Benchmark for LiAg2Ge (Fm-3m)

Lattice constant a: calculated: r²SCAN 6.365 Å; GGA-PBEsol 6.3 Å; GGA-PBE 6.431 Å | measured: 6.326 Å (diffraction)
Volume: calculated: GGA-PBEsol 15.63 Å³/atom; MACE-MPA-0 (machine-learned potential) 16.51 Å³/atom; HSE 16.27 Å³/atom; PET-OMat-S (machine-learned potential) 16.67 Å³/atom; PW91 16.67 Å³/atom; PET-MAD-S 1.6 (machine-learned potential) 16.13 Å³/atom; SevenNet-l3i5 (machine-learned potential) 16.7 Å³/atom; r²SCAN 16.09 Å³/atom; AM05 15.63 Å³/atom; r2SCAN+rVV10 15.84 Å³/atom; GGA-PBE 16.63 Å³/atom; LDA 15.03 Å³/atom; SCAN 15.81 Å³/atom; PET-OMAD-S (machine-learned potential) 15.59 Å³/atom | measured: 15.82 Å³/atom (diffraction)